Calculations on fluorite-type CoSi2 (Fm-3m) with LDA yield a N(E) within ~0.2 eV of EF of 0.333 states/eV per atom and an average band velocity magnitude at EF of 7.652 10⁵ m/s.

With PBE, we obtain for hexagonal MgCo4Ge (P-6m2, hexagonal) (at 15 GPa) a N(E) within ~0.2 eV of EF of 1.476 states/eV per atom, a spin polarisation near the Fermi level of -60.02 % and a largest atomic spin magnetic moment of 1.161 μB.

Calculations on tetragonal Pb8LaCa3 (P-4m2, tetragonal) with optB88-vdW yield a mean atomic volume of 34.8 Å3/atom.

With MACE-MPA-0 (machine-learned potential), we obtain for Mg2Co3Ni3C2 (P-4m2) a mean atomic volume of 10.9 Å3/atom.

With LDA, we obtain for PtCu2Al3 (P4/mmm) (on the lattice of NiCu2Al3) a calculated energy gap of 0.00 eV.

With GW (G0W0@PBE), we obtain for zinc-blende InP (F-43m) (+1% biaxial strain in the (001) plane) a calculated energy gap of 0.90 eV. In the lab, unstrained InP (sphalerite, F-43m) shows a band gap of 1.35 eV (at Γ).

With LAK, we obtain for orthorhombic TaZrC2 (Pmm2, orthorhombic) a N(E) within ~0.4 eV of EF of 0.244 states/eV per atom.

Calculations on tetragonal AlInAsSb (P-4m2, tetragonal) with r2SCAN yield a mean atomic volume of 28.8 Å3/atom.

Calculations on MoAg (Cmmm) with optB88-vdW yield an E_f of 0.50 eV atom⁻¹.

Calculations on trigonal GaInSc2O6 (P-3m1, trigonal) (-0.8% biaxial strain in the (0001) plane) with PW91 yield a hole effective mass (harmonic mean over directions) of 0.731 m0.

Calculations on B2NP (P3m1) with PBE (remark: without LO-TO splitting) yield a highest-frequency Γ mode without LO–TO splitting of 953 cm^-1.

Calculations on MnFeNi2 (Imm2) (+0.5% biaxial strain in the (001) plane) with PBEsol yield a longest Mn bond length in the first coordination shell of 2.495 angstrom and an εzz (z normal to the (001) plane) of -0.531 %.

With B3LYP, we obtain for trigonal Zn2Cd2S3Se (P3m1, trigonal) (+1.5% biaxial strain in the (0001) plane, other dimensions held) a calculated minimum direct band gap of 2.123 eV.

With LAK, we obtain for rhombohedral InCuNCl (R3m, rhombohedral) (remark: doubtful) a N(E) within ~0.2 eV of EF of 0.051 states/eV per atom.

Calculations on WC-type tantalum nitride with PBEsol yield a mean atomic volume of 10.6 Å3/atom. Experiment gives it a volume of 10.78 Å³/atom (diffraction).

Calculations on δ-tungsten mononitride (P-6m2, hexagonal) with PET-MAD-S 1.6 (machine-learned potential) yield an elastic stiffness c44 of 91.45 GPa, a ν_VRH of 0.331, a longitudinal acoustic velocity (polycrystalline average) of 5.712 km s⁻¹, a transverse elastic wave velocity in the polycrystal of 2.873 km s⁻¹ and a Debye temperature (elastic) of 443.3 K.

With PBEsol, we obtain for rhombohedral GaAl3O6 (R3, rhombohedral) (+1% biaxial strain in the (0001) plane) an average electron effective mass of 0.37 m0.

Calculations on wurtzite GaAs (P63mc) with PBEsol yield a calculated minimum direct band gap of 0.186 eV. Experimentally, GaAs (F-43m) has a band gap of 1.4 eV (300 K).

With PET-OMat-S (machine-learned potential), we obtain for rhombohedral Nb4TaN5 (R-3m, rhombohedral) (at 8 GPa) a mean atomic volume of 10.7 Å3/atom.

Calculations on RuCoPdNi (Pmmm) with PBE yield an a-axis length of 3.538 angstrom, a b of 3.775 angstrom, a cell length c of 3.889 angstrom, a D_calc of 10.39 g cm⁻³ and a nearest-neighbor distance averaged over all atoms of 2.587 angstrom.

With r2SCAN, we obtain for orthorhombic TiHfSr2O6 (Pmm2, orthorhombic) (+1.5% biaxial strain in the (010) plane) (remark: doubtful) a hole effective mass (harmonic mean over directions) of 1.337 m0.

With SCAN, we obtain for HfO2 (P42/nmc) a calculated energy gap of 5.13 eV. Experiment gives HfO2 (phase not stated) a band gap of 5.8 eV (approximate).

Calculations on orthorhombic CoWSi (Amm2, orthorhombic) (-0.8% uniaxial strain along [010]) with PBE yield a N(E) within ~0.4 eV of EF of 0.596 states/eV per atom, a strain energy per atom of 0.949 meV per atom and a σ_uniaxial (tensile > 0) of -3.058 GPa.

Calculations on tetragonal GaNi2Nb8Si (P422, tetragonal) with PET-OMat-S (machine-learned potential) yield a bulk modulus B of 177 GPa.

With PBEsol, we obtain for rhombohedral SnZnCdGeO6 (R3, rhombohedral) (remark: without LO-TO splitting) a highest-frequency Γ mode without LO–TO splitting of 634 cm^-1.

Calculations on cotunnite-type CaH2 (Pnma) with PBEsol+D3(BJ) yield a hole effective mass (harmonic mean over directions) of 1.642 m0.

With HSE06@PBE, we obtain for rutile-type magnesium fluoride a calculated energy gap of 9.11 eV. In experiments on MgF2 (P42/mnm), the optical gap is 11.8 eV (single crystal).

Calculations on Pt3Cd (Pm-3m) with PBEsol yield a N(E) within ~0.2 eV of EF of 0.904 states/eV per atom, an average band velocity magnitude at EF of 4.377 10⁵ m/s, a VRH shear modulus G of 63.56 GPa, a Young's modulus E in the Hill approximation of 174.3 GPa, an elastic stiffness c11 of 278.6 GPa and an elastic stiffness c12 of 198.8 GPa.

Calculations on rutile VO2 (P42/mnm) (+2% uniaxial strain along [100], other dimensions held) with PBEsol yield a N(E) within ~0.2 eV of EF of 0.519 states/eV per atom, a spin polarisation near the Fermi level of 84.27 %, a largest atomic spin magnetic moment of 0.808 μB, a strain energy per atom of 3.814 meV per atom and a σ_uniaxial (tensile > 0) of 6.392 GPa.

Calculations on orthorhombic Ru2BiKO6 (Imm2, orthorhombic) (-1.5% uniaxial strain along [001]) with PBEsol (remark: doubtful) yield a mean atomic volume of 11.8 Å3/atom.

Calculations on Fe2Ni5 (C2/m) (+4.5% biaxial strain in the (001) plane) with PBEsol yield a longest Ni bond length in the first coordination shell of 2.627 angstrom and an εzz (z normal to the (001) plane) of -4.713 %.

Calculations on hexagonal Sn6SiO8 (P63mc, hexagonal) (-1.6% biaxial strain in the (0001) plane) with PBEsol yield a strain energy per atom of 3.028 meV per atom and an average in-plane stress (tensile positive) of -1.502 GPa.